Simulation summary

[DFT (PBE)] periclase (MgO): longitudinal sound velocity vl (polycrystalline) = 9.456 km/s, transverse acoustic velocity vT in polycrystalline form = 5.859 km/s, ΘD (elastic) = 905.8 K [expt.: longitudinal speed of sound 9.71 km/s (298 K), transverse speed of sound 6.05 km/s (periclase, 298 K, isotropic aggregate (VRH)), Debye temperature 946 K (periclase, single crystal)]
[DFT (PBEsol)] Ga2AlAs3 [Cmc21]: longitudinal sound velocity vl (polycrystalline) = 5.143 km/s, transverse acoustic velocity vT in polycrystalline form = 2.911 km/s, ΘD (elastic) = 338.9 K
[DFT (PBE)] ordered SnAs₀.₇₅P₀.₂₅ [Pm3̄m]: longitudinal sound velocity vl (polycrystalline) = 4.198 km/s, transverse acoustic velocity vT in polycrystalline form = 2.333 km/s, ΘD (elastic) = 268.7 K
[PET-OMAD-S (machine-learned potential)] GaIn₂AsP₂ [Cc]: longitudinal sound velocity vl (polycrystalline) = 4.643 km/s, transverse acoustic velocity vT in polycrystalline form = 2.526 km/s, ΘD (elastic) = 289.4 K
[DFT (PBEsol)] Ti4Al3Si5 [Cm]: longitudinal sound velocity vl (polycrystalline) = 8.176 km/s, transverse acoustic velocity vT in polycrystalline form = 5.055 km/s, ΘD (elastic) = 679.6 K
[PET-OMat-S (machine-learned potential)] beta-Mg₂Si: longitudinal sound velocity vl (polycrystalline) = 7.869 km/s, transverse acoustic velocity vT in polycrystalline form = 4.818 km/s, ΘD (elastic) = 569.5 K [expt.: Debye temperature 578 K (from elastic constants, from measured elastic constants)]
[PET-MAD-S 1.6 (machine-learned potential)] ordered Al₀.₂₅In₀.₇₅P₀.₅Sb₀.₅ [Fmm2]: longitudinal sound velocity vl (polycrystalline) = 4.292 km/s, transverse acoustic velocity vT in polycrystalline form = 2.325 km/s, ΘD (elastic) = 252.6 K
[DFT (PBEsol)] Cu3Au-type AuAg₃: longitudinal sound velocity vl (polycrystalline) = 3.735 km/s, transverse acoustic velocity vT in polycrystalline form = 1.659 km/s, ΘD (elastic) = 218.2 K